Simulation summary

compound; space group; theory; result; expt.
Ba₂GaSn; P2₁/m, #11; r²SCAN; maximum sphere-projected spin moment 0.15 Bohr magnetons; -
AlVO₃; P2₁/m, #11; r2SCAN+U; maximum sphere-projected spin moment 1.55 Bohr magnetons; -
CaCoAs2; P4/nmm; r²SCAN; maximum sphere-projected spin moment 1.02 Bohr magnetons; -
Na₂CrHf₂S₆; C2/m, #12; r²SCAN; maximum sphere-projected spin moment 3.35 Bohr magnetons; -
CaMnAs₂; P4/nmm, #129; r²SCAN; maximum sphere-projected spin moment 3.81 Bohr magnetons; -
BaSc₂P₂; P3̄m1, #164; r2SCAN+rVV10; maximum sphere-projected spin moment 0.21 Bohr magnetons; -
Li₃IrO₄; C2/m, #12; r²SCAN; maximum sphere-projected spin moment 0.78 Bohr magnetons; -
FeCo₃Zn₂; Cmmm, #65; r²SCAN; maximum sphere-projected spin moment 2.98 Bohr magnetons; -
Y₂ScGa; P4/mmm, #123; r²SCAN; maximum sphere-projected spin moment 0.83 Bohr magnetons; -
La₂MnAgC; P4/mmm, #123; r²SCAN; maximum sphere-projected spin moment 3.01 Bohr magnetons; -
Sc₁₂Co₅Zn; Immm, #71; r²SCAN; maximum sphere-projected spin moment 1.19 Bohr magnetons; -
CrNb2Te2Se4; P1; r2SCAN+rVV10; maximum sphere-projected spin moment 2.81 Bohr magnetons; -
MgVF₄; Cmmm, #65; r2SCAN+U; maximum sphere-projected spin moment 2.28 Bohr magnetons; -
Ti₃PdPt₂; Cmmm, #65; r²SCAN; maximum sphere-projected spin moment 0.62 Bohr magnetons; -
Sr2TiPd3Sb4; P-4m2; r²SCAN; maximum sphere-projected spin moment 0.54 Bohr magnetons; -
Ca₂MnRh₄Ge₃; P4̄m2, #115; r²SCAN; maximum sphere-projected spin moment 3.77 Bohr magnetons; -
CoNb2O6; C2/m; r2SCAN+U; maximum sphere-projected spin moment 2.59 Bohr magnetons; -
CaTiTa(PO₄)₃; R3c, #161; r2SCAN+U; "maximum sphere-projected spin moment 0.70 Bohr magnetons; energy change from the most favourable altermagnetic order to the most favourable competing order -0.8 meV per magnetic atom"; -
KBaPuO₄; I4mm, #107; r2SCAN+U; maximum sphere-projected spin moment 2.68 Bohr magnetons; -
Cu₅O₂(SeO₃)₂Cl₂; P2₁/c, #14; r2SCAN+U; "maximum sphere-projected spin moment 0.68 Bohr magnetons; avg. spin splitting (VBM − 1 eV to VBM) 0.022 eV; average spin splitting in the lowest 1 eV of unoccupied states 0.008 eV; energy change from the most favourable altermagnetic order to the most favourable competing order 1.7 meV per magnetic atom"; -
CsLuFeSe3; P21/m; r2SCAN+rVV10; maximum sphere-projected spin moment 3.35 Bohr magnetons; -
Li₂NiW₂O₈; P1̄, #2; r2SCAN+U; maximum sphere-projected spin moment 1.71 Bohr magnetons; ordered moment = 1.8 μB (triclinic, for Ni, 1.5 K, neutron powder diffraction)
BaSr₆Bi₃Fe₃O₁₆; I4mm, #107; r2SCAN+U; maximum sphere-projected spin moment 3.73 Bohr magnetons; -
CrVI₄; P1̄, #2; r2SCAN+U+rVV10; maximum sphere-projected spin moment 3.74 Bohr magnetons; -
Sc₄CoNi₂Cu; R3̄m, #166; r²SCAN; maximum sphere-projected spin moment 1.31 Bohr magnetons; -
Co2NiAl3; P4/mmm; r²SCAN; maximum sphere-projected spin moment 0.76 Bohr magnetons; -
Li₂FeSiO₄; Pnma, #62; r2SCAN+U; "maximum sphere-projected spin moment 3.33 Bohr magnetons; energy change from the most favourable altermagnetic order to the most favourable competing order -6.3 meV per magnetic atom"; -
CaFe₂Sb₂(PO₄)₆; R3̄, #148; r2SCAN+U; maximum sphere-projected spin moment 4.05 Bohr magnetons; -
Ba3NpN4; Pmn21; r²SCAN; "maximum sphere-projected spin moment 1.01 Bohr magnetons; energy change from the most favourable altermagnetic order to the most favourable competing order -8.7 meV per magnetic atom"; -
Sc₆Co₂Pt; Immm, #71; r²SCAN; maximum sphere-projected spin moment 0.81 Bohr magnetons; -
Ba₅Yb₈Zn₄O₂₁; I4/m, #87; r²SCAN; "maximum sphere-projected spin moment 0.92 Bohr magnetons; avg. spin splitting (VBM − 1 eV to VBM) 0.013 eV; average spin splitting in the lowest 1 eV of unoccupied states 0.006 eV; energy change from the most favourable altermagnetic order to the most favourable competing order -0.1 meV per magnetic atom"; -
Na3Li3Fe2F12; Ia-3d; r2SCAN+U; "maximum sphere-projected spin moment 4.10 Bohr magnetons; avg. spin splitting (VBM − 1 eV to VBM) 0.001 eV; average spin splitting in the lowest 1 eV of unoccupied states 0.00 eV; energy change from the most favourable altermagnetic order to the most favourable competing order 0.2 meV per magnetic atom"; -